Simulation summary

[r²SCAN] B20 FeGe: volume per atom = 13.2 Å^3/atom [measured: volume 12.89 Å³/atom (diffraction)]
[VASP (HSE06 single points, Freysoldt)] fourfold vacancy beside Ti and Mg in polar HfO2 at Δμ(O) = −4.5 eV: trap depth of the first electron = 2.31 eV, effective U = 0.758 eV, E_bind = 1.98 eV